First-principles data

fluorite-type MgF₂ / r2SCAN / cell volume per atom: 9.9 Å^3/atom; vs lab value: MgF2 (P42/mnm): volume = 10.73 Å³/atom (diffraction)
SrPd₂Cd₂ [I4/mmm] / r2SCAN / cell volume per atom: 23.5 Å^3/atom
2H-PbI₂ / rev-vdW-DF2 / cell volume per atom: 42.4 Å^3/atom; vs lab value: volume = 41.79 Å³/atom (diffraction)
LaBiO2Br2 [P21/m] / r2SCAN+D4 / cell volume per atom: 21.7 Å^3/atom